| Crystal | Space group | Case | Functional | Remark | Result | experiment |
|---|---|---|---|---|---|---|
| GdB6 | Pm-3m | at 2.5 GPa | SCAN | doubtful | density of states within about 0.2 eV of the Fermi level 0.149 states/eV per atom; spin polarisation near the Fermi level -25.87 % | - |
| cubic lutetium stannate | Fd3̄m | - | GGA-PBEsol | - | shear modulus (Hill average) 98.52 GPa; Young's modulus (Hill average) 250.7 GPa; elastic constant C11 336.1 GPa; elastic constant C12 107.2 GPa; elastic constant C44 89.13 GPa | - |
| cubic In₄SbAs₃ | P4̄3m | [110], [001] shear strain component = +3.38% | MACE-MPA-0 (machine-learned potential) | - | energy relative to the unstrained cell 3.073 meV/atom; shear stress 0.932 GPa | - |
| rhombohedral Ni₃In₂ | R3̄m | [112̄0], [11̄00] shear strain component = +3.6% | GGA-PBE | - | mean distance to the nearest neighbour 2.593 Å; shortest distance from In to its first shell of neighbours 2.608 Å; longest distance from In to its first shell of neighbours 2.731 Å | - |
| orthorhombic Ba₃Mg₂Hf₃As₁₀ | Amm2 | - | revPBE | - | density of states within about 0.4 eV of the Fermi level 0.324 states/eV per atom | - |
| rhombohedral GaScAl₂O₆ | R3 | - | GGA-PBEsol | - | mean electron effective mass 0.42 electron masses | - |
| Na6NAs | P-6m2 | - | GGA-PBEsol | - | volume 20.8 Å³ per atom | - |
| trigonal In₃GaTe₂Se₂ | P3m1 | (0001) plane strained biaxially by +0.8% | PBE+D3(BJ) | - | volume 31.0 Å³ per atom | - |
| trigonal CdZnSe₂ | P3m1 | - | r²SCAN | - | volume 25.7 Å³ per atom | - |
| rhombohedral Au₂In₃Sb | R3m | (0001) plane strained biaxially by +2% | PET-OMat-S (machine-learned potential) | - | volume 25.7 Å³ per atom | - |
| monoclinic HgZn₅S₄Se₂ | Cm | - | Stillinger-Weber (force field) | - | lowest optical phonon at the zone centre (negative if imaginary) 58.10 cm⁻¹ | - |
| rhombohedral Mg₂GeSiO₆ | R3 | - | mBJ | - | calculated band gap 6.65 eV | - |
| TiSiO4 | Cmmm | - | GGA-PBE | - | lowest optical phonon at the zone centre (negative if imaginary) 68.09 cm⁻¹ | - |
| trigonal InGaAs₂N₄ | P3m1 | - | GGA-PBE | - | volume 14.2 Å³ per atom | - |
| MgZnO2 | P3m1 | +0.8% biaxial strain in the (0001) plane | HSE06@PBE | - | calculated smallest direct gap 3.450 eV | MgZnO2 (alloy, P63mc): band gap 4.5 eV (film) |
| hexagonal Mo₃HfS₈ | P6̄m2 | - | GGA-PBEsol | - | calculated band gap 0.00 eV | - |